In the lab, Fe (Im-3m) shows a C12 of 135 GPa (single crystal, 293 K), a C44 of 116.4 GPa (α, single crystal), an ordered moment of 2.2 μB (for Fe, neutron scattering), a Poisson's ratio of 0.288 (polycrystal, 300 K, Voigt-Reuss-Hill average of single-crystal data), a longitudinal speed of sound of 5957 m/s, or 5.957 km/s (293 K) and a transverse speed of sound of 3240 m/s (293 K). bcc iron in Im$\bar{3}$m was studied in rSCAN, where its C$_{12}$ equals 165.8 GPa, its C$_{44}$ equals 96.53 GPa, its maximum local spin moment equals 2.726 Bohr magnetons, its Poisson's ratio from the Hill-averaged bulk and shear moduli equals 0.351, its v$_L$ (polycrystal) equals 5.836 km s⁻¹ and its polycrystalline transverse sound velocity equals 2.797 km s⁻¹.